With HSEsol, we obtain for 3R-MoSSe (space group R3m) a computed E_gap of 1.15 eV. Experimentally, MoSSe (P3m1) has an optical gap of 1.68 eV (film, 1 layer, photoluminescence).

Calculations on neutral V(Mg) in MgZn3S3Te (space group P3m1) (32-atom supercell, referenced to the pure elements) with PBEsol (remark: doubtful) yield an energy of formation of 4.46 eV.

Calculations on a (10-10)-oriented surface of iron palladium (space group P63/mmc) (film thickness 9.3 Å) with PBEsol yield a computed E_gap of 0.00 eV.

With rev-vdW-DF2, we obtain for a (010)-oriented surface of W2GeSi3 (space group Amm2) (film thickness 9.1 Å) (remark: doubtful) an electronic DOS in a window of about ±0.2 eV centered on the Fermi energy of 0.489 states/eV per atom.